{"formula": "cubic W", "sg": "Im-3m, No. 229", "xc": "GGA-PBEsol", "density [g/cm³]": 19.44, "mean distance to the nearest neighbour [Å]": 2.732, "lattice constant a [Å]": 3.155, "mean distance from the W site to its 8 nearest neighbours [Å]": 2.732, "measured": "density = 19.3 g/cm³ (cubic), a = 3.165 Å (powder, X-ray diffraction standard value)"}
{"formula": "tetragonal MgZnSn2Sb4", "sg": "I-4, No. 82", "xc": "MACE-MPA-0 (machine-learned potential)", "bulk modulus [GPa]": 43}
{"formula": "ZrTeO5", "sg": "Amm2", "xc": "GGA-PBEsol", "density [g/cm³]": 4.899, "mean distance to the nearest neighbour [Å]": 1.920, "lattice constant a [Å]": 3.868, "lattice constant b [Å]": 3.908, "lattice constant c [Å]": 13.40, "mean distance from the Te site to its 6 nearest neighbours [Å]": 1.943}
{"formula": "tetragonal YOBiS2", "sg": "P4/nmm, No. 129", "xc": "PBE+D3(BJ)", "remark": "without LO-TO splitting", "top optical phonon [cm-1]": 516}